First-principles data

We ran PBE+D3(BJ) on a sheet of Sn5ZnO6 in Pm (1 layer) (remark: doubtful) and found that its directional harmonic mean hole mass ⟨1/mh*⟩⁻¹ is 2.424 m_e.

When Al substituting for Co in rhombohedral CoSi2 in R-3m, no. 166 (1-in-8 doping, with -2.25% equibiaxial strain parallel to (111)) is calculated with SevenNet-l3i5 (machine-learned potential), the substitution energy is 2.63 eV.

We ran PET-OMAD-S (machine-learned potential) on Li2CdSnGe2 in R3m and found that its lowest zone-center optical phonon frequency (negative if imaginary) is 34.31 1/cm.

We ran DFT-r2SCAN on orthorhombic ordered Hf0.8Zr0.2N in Immm, no. 71 and found that its density of states N(E) averaged over approximately EF ± 0.4 eV is 0.287 states/eV per atom.

When rhombohedral BiSbI6 in R3, no. 146 is calculated with revPBE+D3 (remark: doubtful), the me* is 0.53 m_e.

We ran DFT-r2SCAN on Sb substituting for Sn in cubic ordered Sn0.125Si0.375Ge0.5 in P-43m, no. 215 (1 of 4 replaced) and found that its a is 5.684 angstrom, its doped-site bond distance d_avg, averaged over the 4 nearest neighbours is 2.619 angstrom and its atomic volume change ΔΩ/Ω0 is -0.138 %.

We ran DFT-r2SCAN on the hexagonal CrMo3N4(11-20) surface in P-6m2, no. 187 (5.6 Å thick) (remark: doubtful) and found that its electron work function is 4.25 eV.

We ran HSE06@PBE on a sheet of As4P3Br3 in Cm (1 layer) (remark: doubtful) and found that its IP is 5.66 eV.

We ran DFT-PBEsol on a neutral Mg-on-S antisite defect in alpha-MgSO4 (cell size N_atoms = 36) (remark: doubtful: the run may have ended in a false, metastable or unconverged electronic or spin state) and found that its calculated widest DOS gap near the Fermi level EF is 4.283 eV and its calculated energy gap between occupied and unoccupied states is 0.000 eV.

When a film, in (110) orientation, of ScSe (~12 Å thick, outermost Se replaced by P) is calculated with DFT-PBE, the electron work function is 3.72 eV.

We ran DFT-PBE on the trigonal Co2Fe(0001) surface in P-3m1, no. 164 (18.5 Å thick) and found that its electron work function is 4.99 eV.

When the monoclinic ordered Hf0.5Zr0.5O2(010) surface in P21/m, no. 11 (3.6 Å thick) is calculated with HSE06@PBE, the calculated bandgap is 5.44 eV.

We ran r²SCAN+rVV10 on orthorhombic MnLaSi2 in Cmcm, no. 63 (remark: doubtful: it includes the strain energy of another functional's geometry) and found that its E_form is -0.64 eV/atom.

We ran PBE+D3(BJ) on a freestanding sheet of monoclinic NbAlAs2Br2 in Pm, no. 6 (1-layer-thick film) (remark: doubtful) and found that its electron affinity is 4.86 eV.

When a sheet of Bi5SbTe9 is calculated with DFT-HSE06, the IP is 5.61 eV.

We ran DFT-PBEsol on a neutral H interstitial in trigonal ordered Ge0.25Si0.75 in P3m1, no. 156 (48-atom cell, Si-rich growth conditions) and found that its E_f is 1.42 eV.

We ran DFT-PBEsol on shandite Sn2Co3S2 and found that its a is 5.293 angstrom and its lattice parameter c is 12.97 angstrom. Experimentally, Sn2Co3S2 (R-3m) has a = 5.375, c = 13.189 Å (powder XRD).

We ran DFT-PBEsol on monoclinic SnGeSi2O8 in Pm, no. 6 and found that its calculated bandgap is 2.28 eV.

When the cubic PbAg(110) surface in Pm-3m, no. 221 (12.9 Å thick) is calculated with WC, the density of states N(E) averaged over approximately EF ± 0.2 eV is 0.407 states/eV per atom.

We ran DFT-r2SCAN on monoclinic Al2Ti3N5 in C2/m, no. 12 and found that its mean interatomic distance between aluminum and its 6 nearest neighbouring atoms is 2.033 angstrom.

When monoclinic Mo5W2 in C2/m, no. 12 is calculated with DFT-PBEsol, the a is 9.414 angstrom, the lattice parameter b is 4.432 angstrom, the lattice parameter c is 5.200 angstrom, the crystal density is 13.04 g/cm^3, the mean nearest-neighbour distance is 2.713 angstrom and the conventional-cell β is 95.69 deg.

When a neutral vacant As site (site 1 of 5) in monoclinic ordered AlP0.375As0.625 in Cm, no. 8 (32-atom supercell, elemental reference states) is calculated with DFT-PBE, the E_f is 3.80 eV.

We ran DFT-PBE on the MoSi2-type ZnTi2(001) surface (21.4 Å thick) (remark: doubtful: it includes the strain energy of another functional's geometry) and found that its specific surface energy is 2.28 J/m^2.

When monoclinic Sc3B2Al3N8 in Pm, no. 6 is calculated with DFT-PBEsol, the directional harmonic mean hole mass ⟨1/mh*⟩⁻¹ is 1.395 m_e.

We ran DFT-PBE on Mg substituting for Cu in chalcopyrite CuGaSe2 in I-42d (1 in 8) and found that its a is 5.735 angstrom, its lattice parameter c is 11.40 angstrom, its doped-site bond distance d_avg, averaged over the 4 nearest neighbours is 2.587 angstrom and its atomic volume change ΔΩ/Ω0 is 2.639 %.

We ran DFT-r2SCAN on cubic WTa3C4 in Pm-3m, no. 221 and found that its max. Γ phonon freq. (computed cell) is 625.9 1/cm.

When CeCu2Ge2 in I4/mmm is calculated with DFT-PBEsol (remark: doubtful), the density of states N(E) averaged over approximately EF ± 0.2 eV is 1.204 states/eV per atom and the spin polarization near the Fermi level is 64.23 %.

When tetragonal Ru2NbSrSi2 in P4mm, no. 99 is calculated with DFT-PBE, the a is 4.092 angstrom and the lattice parameter c is 7.197 angstrom.

We ran DFT-PBE on In2GaSc3N6 in P31m and found that its E_form is -0.87 eV/atom.

When the monoclinic VTiSi4(010) surface in P21/m, no. 11 (5.3 Å thick) is calculated with DFT (LDA), the calculated bandgap is 0.00 eV.

We ran MACE-MPA-0 (machine-learned potential) on trigonal Zn6S2SeTe3 in P3m1, no. 156 and found that its compression modulus is 47 GPa.

When a neutral vacant S site in cubic CoSbS in P213, no. 198 (24-atom supercell, elemental reference states) is calculated with PET-OMat-S (machine-learned potential), the E_f is 2.74 eV.